Simulation summary

With HSE06, we obtain for YBO₂Se in #36 (uniaxial [010] strain of +2.4%) an average volume per atom of 19.7 Å³/atom. Calculations on B20 PtAl in P213 (+1% uniaxial strain along [110]) with PBEsol yield an average volume per atom of 14.5 Å³/atom. With PET-OMAD-S (machine-learned potential), we obtain for VTi₄Ge₃ in #140 (uniaxial [110] strain of +2.4%) an average volume per atom of 15.2 Å³/atom. Measurements on HfN (Fm-3m) find a volume of 11.53 Å³/atom (diffraction). Calculations on HfN in P63/mmc with r2SCAN+rVV10 yield an average volume per atom of 11.5 Å³/atom.